purple plague (AuAl2) (space group Fm-3m), +2.4% biaxial strain in the (001) plane
functional: HSE06
density of electronic states g(E) within roughly 0.2 eV on either side of the Fermi level: 0.266 states/eV per atom
average band velocity magnitude at E_F: 12.06 10⁵ m/s
ΔE vs. the undeformed cell: 6.746 meV per atom
⟨σ_∥⟩ (tension positive): 3.001 GPa

gold chromium sulfide (AuCrS2) (space group R-3m), ε_biax = +2% in the (10-10) plane, all other strains zero
functional: PBEsol
net magnetization: 0.00 μB/atom

Ta-Au-Ag compound TaAuAg (space group P4/nmm)
functional: r2SCAN
density of electronic states g(E) within roughly 0.2 eV on either side of the Fermi level: 0.385 states/eV per atom
Drude plasma energy ħω_p averaged over directions: 5.596 eV
in-plane Drude plasma frequency: 6.316 eV
unscreened plasma frequency along c: 3.763 eV
ρ_0λ averaged over transport directions: 13.03 10⁻¹⁶ Ω m²
ab-plane ρ × λ: 10.20 10⁻¹⁶ Ω m²

Rh-Cu-In compound RhCu2In (space group I-4m2)
functional: HSE06
E_form: -0.24 eV per atom

Hf-Zr-Ag compound HfZrAg2 (space group P4mm)
functional: LAK
E_form: -0.02 eV per atom

pyrochlore Ge2Lu2O7
functional: PBEsol
static k value: 19.3

AgSSb (space group C2/m), under 3 GPa pressure
functional: PBEsol
mean atomic volume: 21.3 Å3/atom

Ge3Sn2SeTe4 (space group I4mm)
functional: PET-OMAD-S (machine-learned potential)
E_form: -0.16 eV per atom

Se2Te2VW (space group P3m1)
functional: rVV10
density of electronic states g(E) within roughly 0.2 eV on either side of the Fermi level: 0.212 states/eV per atom
spin polarisation in the vicinity of the Fermi level: -64.01 %
polycrystalline shear modulus in the Voigt-Reuss-Hill approximation: 24.23 GPa
Young's modulus (Voigt–Reuss–Hill average): 61.07 GPa
c11: 126.7 GPa
c12: 33.60 GPa

molybdenum tungsten oxide (Mo3WO12) (space group Pm)
functional: HISS
remark: doubtful: the cell and its end members may not have kept one structure
mixing energy relative to WO3 and MoO3 in the Pbcm structure: 2.911 meV per atom

barium zirconium selenide (BaZrSe3) (space group Cmmm)
functional: DSH
calculated band gap: 1.00 eV

calcium magnesium cadmium oxide (CaMg2CdO4) (space group Cmmm)
functional: PBEsol
remark: without LO-TO splitting
highest-frequency Γ mode without LO–TO splitting: 564 cm⁻¹

Ag2CdSnSe4 (space group Pm)
functional: HSE06
mean atomic volume: 28.9 Å3/atom

Ba2LaRuO6 (space group R-3), +2% uniaxial strain along [0001]
functional: PET-OMat-S+D3(BJ) (machine-learned potential)
remark: not the ground state; without LO-TO splitting
highest-frequency Γ mode without LO–TO splitting: 720 cm⁻¹

hafnium magnesium boride (HfMgB4) (space group P6/mmm), SL with (m, n) = (2, 2)
functional: PBEsol
E_form: -0.60 eV per atom

calcium vanadium iodide (Ca2VI6) (space group P-31m)
functional: PET-OMat-S+D3(BJ) (machine-learned potential)
polycrystalline shear modulus in the Voigt-Reuss-Hill approximation: 7.67 GPa
Young's modulus (Voigt–Reuss–Hill average): 19.62 GPa
c11: 36.27 GPa
c12: 9.89 GPa
c13: 7.05 GPa
c33: 19.58 GPa

Nb2VMn3 (space group P4/mmm)
functional: HSE06
calculated band gap: 0.00 eV

AlCu2InPt2Ti2 (space group P-4m2)
functional: r2SCAN
unit cell dimension a: 4.341 angstrom
lattice parameter c: 6.389 angstrom
volumetric mass density: 10.41 g/cc
average nearest-neighbor distance ⟨d_NN⟩: 2.657 angstrom

cesium gold bromide (Cs2AuBr) (space group R-3m)
functional: vdW-DF2
lowest optical phonon frequency at Γ (imaginary shown as negative): 45.91 cm⁻¹

copper indium selenide (CuInSe2) (space group P3m1)
functional: PET-OMAD-S (machine-learned potential)
polycrystalline shear modulus in the Voigt-Reuss-Hill approximation: 18.56 GPa
Young's modulus (Voigt–Reuss–Hill average): 50.11 GPa
relative total energy (I-42d phase taken as zero): 52.45 meV per atom
Voigt-Reuss-Hill Poisson ratio ν_VRH: 0.350
isotropic aggregate V_P: 3.721 km s⁻¹
polycrystalline shear wave velocity: 1.787 km s⁻¹
lab value: CuInSe2 (I-42d): shear modulus 21.81 GPa (polycrystal, 295 K, from pulse-echo speeds of sound), Poisson's ratio 0.35 (polycrystal, 295 K, from pulse-echo speeds of sound), longitudinal speed of sound 4.143 km/s (polycrystal, 295 K, ultrasonic pulse-echo), transverse speed of sound 1.982 km/s (polycrystal, 295 K, ultrasonic pulse-echo); CuInSe2 (chalcopyrite, I-42d): Young's modulus 68.8 GPa (ultrasound)

indium germanide (InGe2) (space group C2/m)
functional: HSE06
calculated band gap: 0.00 eV

Nb-Mo-W compound Nb2Mo5W (space group I4/mmm)
functional: HSE06
density of electronic states g(E) within roughly 0.4 eV on either side of the Fermi level: 0.384 states/eV per atom
Γ-point frequency of the computational cell's topmost phonon branch: 283.5 cm⁻¹
mixing energy relative to NbW3 and NbMo3 in the P4/mmm structure: -12.99 meV per atom

MoV4 (space group I4/m)
functional: MACE-MPA-0 (machine-learned potential)
bulk modulus B_0: 202 GPa

D019 Fe3Sn (space group P63/mmc), [1-100] axis strained uniaxially by +1%
functional: AM05
density of electronic states g(E) within roughly 0.2 eV on either side of the Fermi level: 0.673 states/eV per atom
spin polarisation in the vicinity of the Fermi level: -11.44 %
max. atomic spin moment m_s: 2.220 Bohr magnetons
ΔE vs. the undeformed cell: 0.612 meV per atom
uniaxial stress (tension positive): 1.465 GPa
lab value: unstrained Fe3Sn (P63/mmc): ordered moment 2.27 μB (single crystal, for Fe, 2 K, SQUID saturation magnetisation per Fe)

GeS2 (space group Fdd2), [010] axis strained uniaxially by -0.8%
functional: PBEsol
ΔE vs. the undeformed cell: 0.268 meV per atom
uniaxial stress (tension positive): -0.395 GPa

MgGaAlSeS2Te (space group P1)
functional: PBEsol
lowest optical phonon frequency at Γ (imaginary shown as negative): 70.29 cm⁻¹
⟨ε_∞⟩: 6.253
directionally averaged long-wavelength refractive index: 2.501

Ba3B2Ti3O12 (space group P-62m)
functional: r2SCAN+D3(BJ)-ATM
mean atomic volume: 12.7 Å3/atom
lab value: volume 13.03 Å³/atom (diffraction)

calcium bismuth selenide (CaBiSe3) (space group C2/m)
functional: r2SCAN
mean atomic volume: 31.4 Å3/atom

InAs (space group P63/mmc)
functional: PBEsol
calculated band gap: 0.00 eV
lab value: InAs (sphalerite, F-43m): band gap 0.36 eV (at Γ)

nickel vanadium oxide (Ni3V2O8) (space group Cmce)
functional: N12
net magnetization: 0.46 μB/atom

calcium iridium arsenide (CaIrAs) (space group P-6m2)
functional: rMS-RPBEl
density of electronic states g(E) within roughly 0.2 eV on either side of the Fermi level: 0.592 states/eV per atom
average band velocity magnitude at E_F: 5.355 10⁵ m/s

calcium lead bismuth antimonide (Ca3Pb6BiSb2) (space group C2/m)
functional: PBEsol
bulk modulus B_0: 47 GPa